Computed values

In experiments on Dy (P63/mmc), the longitudinal speed of sound is 2960 m/s (hcp, 293 K), the transverse speed of sound is 1.733 km/s (293 K) and the Debye temperature is 183 K (0 K, from elastic constants). According to AM05, alpha-Dy has a longitudinal sound velocity of 2.92 km/s, a shear-wave speed of 1.71 km/s and a θ_Debye of 181 K.
Experimentally, CsAg5Te3 (P42/mnm) has a volume of 27.51 Å³/atom (diffraction). At the RPBE level, CsAg5Te3 (#136) shows a mean atomic volume of 31.0 Å3/atom.